Q: What does DFT-r2SCAN give for tetragonal Na2LiSbS4 in P-42m, no. 111?
A: The average volume per atom is 36.7 Å3/atom.

Q: What does PET-OMAD-S (machine-learned potential) give for Mg3ZnO4 in P4/nmm (-1.5% biaxial strain in the (001) plane)?
A: The average volume per atom is 9.3 Å3/atom.

Task: estimate the HSE06+D3(BJ) result for white elemental phosphorus in P-1, no. 2 (at 1.5 GPa).
Answer: average volume per atom 21.1 Å3/atom
In the lab, P (P-1) at ambient pressure shows a volume of 26.47 Å³/atom (158 K, diffraction).

Q: What does DFT-HSE06 give for rhombohedral AgPbP in R3m, no. 160?
A: The average volume per atom is 29.8 Å3/atom.

Task: estimate the DFT-r2SCAN result for rhombohedral Be4Zn4S5Se3 in R3m, no. 160.
Answer: average volume per atom 18.1 Å3/atom

Task: estimate the DFT-r2SCAN result for hexagonal Au3In in P63/mmc, no. 194.
Answer: average volume per atom 18.4 Å3/atom
As measured, Au3In (Pmmn) has a volume of 17.98 Å³/atom (diffraction).

Task: estimate the r2SCAN+SOC result for trigonal Ta2Nb2CN in P3m1, no. 156.
Answer: average volume per atom 13.7 Å3/atom

Q: What does optB86b-vdW give for LaCoNiAs2 in I-4m2 (-3% uniaxial strain along [001])?
A: The average volume per atom is 17.0 Å3/atom.

Q: What does DFT (LDA) give for ScAlGe in P21/m?
A: The average volume per atom is 17.1 Å3/atom.

Q: What does rVV10 give for orthorhombic GeO (germanous oxide) in Imm2, no. 44 (at 4 GPa)?
A: The average volume per atom is 16.3 Å3/atom.

Task: estimate the DFT-HSE06 result for MnCuN in P4/nmm (at 12 GPa) (remark: doubtful: it relaxed to a cell whose proportions differ from the given one's by over 8%).
Answer: average volume per atom 10.0 Å3/atom

Task: estimate the PET-OMAD-S (machine-learned potential) result for In2Al5As4P3 in R3m (+0.5% biaxial strain in the (0001) plane).
Answer: average volume per atom 23.4 Å3/atom